Simulation summary

formula; symmetry; system; theory; remark; result; experiment
NiAs-type BiPt; P63/mmc; -; r2SCAN+rVV10; -; "density of states within about 0.2 eV of the Fermi level 0.454 states/eV per atom; mean Fermi velocity 9.202 10⁵ m/s"; -
trigonal WZrSe4; #156; -; vdW-DF-cx; -; density of states within about 0.2 eV of the Fermi level 0.343 states/eV per atom; -
TaMo3As4; P-6m2; -1% uniaxial strain along [0001]; optB88-vdW; -; "density of states within about 0.2 eV of the Fermi level 0.435 states/eV per atom; energy relative to the unstrained cell 1.510 meV/atom; uniaxial stress, positive in tension -2.683 GPa"; -
hexagonal tungsten mononitride (WN); #186; -; DFT (PBEsol); -; "density of states within about 0.2 eV of the Fermi level 0.668 states/eV per atom; mean Fermi velocity 3.991 10⁵ m/s"; -
tetragonal ScP2S4I; #123; at 3 GPa; PBEsol+SOC; -; density of states within about 0.2 eV of the Fermi level 0.281 states/eV per atom; -
InGaSe2; P4/mmm; +1.5% biaxial strain in the (001) plane; DFT (PBEsol); -; "density of states within about 0.2 eV of the Fermi level 0.404 states/eV per atom; mean in-plane stress, positive in tension 1.120 GPa"; -
hexagonal Re3N; #187; +3% (11-20) biaxial strain; DFT (r2SCAN); doubtful: the k-mesh, or the interpolation on it, may be too coarse; "density of states within about 0.2 eV of the Fermi level 0.454 states/eV per atom; mean Fermi velocity 5.880 10⁵ m/s"; -
orthorhombic Hf2ZrV; #44; +1% (001) biaxial strain; DFT (PBE); -; "density of states within about 0.2 eV of the Fermi level 1.433 states/eV per atom; mean Fermi velocity 2.369 10⁵ m/s; spin polarisation near the Fermi level -32.00 %; largest spin moment on one atom 1.645 μB; energy relative to the unstrained cell 0.935 meV/atom; mean in-plane stress, positive in tension 0.429 GPa"; -
cubic titanium (Ti); #225; -; WC+SOC; -; "density of states within about 0.2 eV of the Fermi level 1.725 states/eV per atom; mean Fermi velocity 3.397 10⁵ m/s"; -
TiSnS4; -; 2D form, uniaxial strain of -1.5% parallel to the shortest primitive vector; DFT (PBEsol); -; density of states within about 0.2 eV of the Fermi level 0.150 states/eV per atom; -
B1 yttrium monoarsenide; -; in the YP lattice; DFT (LDA); -; density of states within about 0.2 eV of the Fermi level 0.122 states/eV per atom; -
monoclinic LaYRu4As4; #12; -; MS2; -; density of states within about 0.2 eV of the Fermi level 0.388 states/eV per atom; -
AuCu3-type ScIn3; Pm-3m; -1.2% uniaxial strain along [111]; DFT (PBE); doubtful; "density of states within about 0.2 eV of the Fermi level 0.507 states/eV per atom; mean Fermi velocity 5.718 10⁵ m/s"; -
orthorhombic Mn2NiZnAl4; #47; -3% (001) biaxial strain; DFT (PBE); -; "density of states within about 0.2 eV of the Fermi level 0.410 states/eV per atom; spin polarisation near the Fermi level 1.64 %; largest spin moment on one atom 2.428 μB; energy relative to the unstrained cell 8.893 meV/atom; mean in-plane stress, positive in tension -3.586 GPa"; -
cubic beryllium (Be); #225; -; DFT (PBEsol); -; "density of states within about 0.2 eV of the Fermi level 0.090 states/eV per atom; shear modulus (Hill average) 112.6 GPa; Young's modulus (Hill average) 258.0 GPa; energy relative to the hcp structure 81.43 meV/atom; Poisson's ratio (Hill average) 0.146; longitudinal speed of sound in a polycrystal 11.90 km/s"; "Be (30-layer polytype, P63/mmc): Poisson's ratio = 0.08 (polycrystal, O-30H grade, slight BeO content); Be (P63/mmc): longitudinal speed of sound = 12800 m/s, or 12.8 km/s (293 K); Be (hcp, P63/mmc): shear modulus = 136 GPa, Young's modulus = 300 GPa"
CaMnSi; P4/nmm; +1.5% uniaxial strain along [001], other dimensions held; revPBE; -; "density of states within about 0.2 eV of the Fermi level 0.661 states/eV per atom; spin polarisation near the Fermi level -33.31 %; largest spin moment on one atom 2.487 μB"; unstrained CaMnSi (P4/nmm): ordered moment = 3.27 μB (powder, for Mn, neutron diffraction)
Ti3NiSi4; Pm; +1.5% uniaxial strain along [001], other dimensions held; DFT (PBEsol); -; density of states within about 0.2 eV of the Fermi level 0.590 states/eV per atom; -
orthorhombic FeNi3; #65; in the PdNi3 lattice; DFT (PBEsol); -; "density of states within about 0.2 eV of the Fermi level 1.174 states/eV per atom; mean Fermi velocity 2.572 10⁵ m/s; spin polarisation near the Fermi level -72.14 %; largest spin moment on one atom 2.804 μB; Drude plasma energy (mean over directions) 5.959 eV; resistivity times mean free path, ρλ (mean over directions) 6.652 10⁻¹⁶ Ω m²"; unstrained FeNi3 (Cu3Au type (L1_2), Pm-3m): ordered moment = 2.97 μB (for Fe, 298 K, neutron diffraction and magnetization)
hexagonal BaVSe3; #194; +3% (0001) biaxial strain, out-of-plane dimension fixed; DFT (PBE); -; "density of states within about 0.2 eV of the Fermi level 0.776 states/eV per atom; spin polarisation near the Fermi level 75.44 %; largest spin moment on one atom 1.091 μB; energy relative to the unstrained cell 11.58 meV/atom; mean in-plane stress, positive in tension 2.356 GPa"; -
monoclinic CoRu2Ni; #8; -; DFT (PBE); -; "density of states within about 0.2 eV of the Fermi level 1.291 states/eV per atom; mean Fermi velocity 3.127 10⁵ m/s; spin polarisation near the Fermi level -17.96 %; largest spin moment on one atom 0.979 μB"; -
monoclinic Fe3Ni2; #12; -; DFT (PBEsol); -; "density of states within about 0.2 eV of the Fermi level 1.093 states/eV per atom; spin polarisation near the Fermi level -46.16 %; largest spin moment on one atom 2.507 μB"; Fe0.6Ni0.4 (alloy, Fm-3m): ordered moment = 2.44 μB (polycrystal, for Fe, 298 K, disordered, neutron scattering)
tetragonal Sr2CuCl4I2; #139; at 1.5 GPa; DFT (LDA); -; density of states within about 0.2 eV of the Fermi level 0.350 states/eV per atom; -
trigonal TaWSSe3; #156; -; r2SCAN+rVV10; -; density of states within about 0.2 eV of the Fermi level 0.404 states/eV per atom; -
monoclinic Ti2WMoSi4; #6; +3% (001) biaxial strain, out-of-plane dimension fixed; SCAN; -; density of states within about 0.2 eV of the Fermi level 0.409 states/eV per atom; -